At the PW91 level, Hg substituting for In (site 4 of 5) in In5AlN6 in Cm (1 in 15) (remark: doubtful) shows a total spin magnetic moment of the cell of 0.000 μB and a maximum spin magnetic moment on a single atom of 0.000 μB.
At the PBEsol level, the trigonal Al₂GaP₃ (11-20) surface in P3m1 (5.8 Å thin film) shows an E_surf of 1.01 J/m2.
At the PBEsol level, the MnP-type IrSi (001) surface (12.6 Å thin film) shows a N(E) within ~0.2 eV of E_F of 0.442 states/eV per atom.
According to rev-vdW-DF2, neutral antisite Si on the Ge sublattice (Si(Ge)) (site 3 of 5) in monoclinic SiGe in Cm (supercell of 30 atoms) has a computed width of the largest electronic gap close to E_F of 0.641 eV and a computed highest occupied to lowest unoccupied eigenvalue gap of 0.641 eV. Experiment gives Si0.5Ge0.5 (alloy, amorphous) an optical gap of 1.43 eV (film, hydrogenated a-Si,Ge:H, about 50 at.% Ge, magnetron sputtered, Tauc plot).
At the SevenNet-l3i5 (machine-learned potential) level, rhombohedral AlYO₃ in R-3c shows a volume per atom of 10.4 Å³ per atom. In experiments on AlYO3 (P63/mmc), the volume is 12.34 Å³/atom (diffraction).
According to PET-OMAD-S (machine-learned potential), monoclinic In₂YNa₃S₆ in C2/m has an aggregate shear-wave velocity V_S of 2.760 km s⁻¹ and a Debye temperature (elastic) of 329.3 K.
According to PBEsol, the orthorhombic Hf₃C₂N (010) surface in Immm (6.8 Å thin film) has a mean nearest-neighbour (NN) spacing of 2.231 Å, a height difference between the highest and lowest nuclei in the film of 4.610 Å and a minimum atomic pair distance r_min of 2.180 Å.
At the PBEsol level, a neutral O interstitial (Oᵢ) in monoclinic ZrHf₅N₆ in P2/m (supercell size: 24 atoms, reference: pure elements) shows an E_form of -0.15 eV.